DFT results

rutile chromium dioxide by MACE-MPA-0 (machine-learned potential) => volume 10.1 Å³/atom; vs experimental value: volume = 9.50 Å³/atom (diffraction)
MnVB (Fmmm) by SevenNet-l3i5 (machine-learned potential) => volume 9.7 Å³/atom
ordered Hf₀.₂₅Zr₀.₇₅Ge₀.₅Si₁.₅ (C2) by PET-OMat-S (machine-learned potential) => volume 17.0 Å³/atom
NbTaTiC₃ (P3m1) by DFT-r2SCAN => volume 10.9 Å³/atom